Computed values

InAuO in No. 67 / PBEsol / V/N: 19.7 A^3/atom
In2Ga3AlP6 in Cm / GFN1-xTB (tight binding) / K0: 71 GPa
tin diselenide (SnSe₂), isolated sheet, both in-plane lattice constants changed by +1% / HSE06@PBE / electron affinity (EA): 5.16 eV
alpha′-Ag3In in Pm-3m / LDA / V/N: 17.1 A^3/atom; vs lab value: volume 17.79 Å³/atom (diffraction)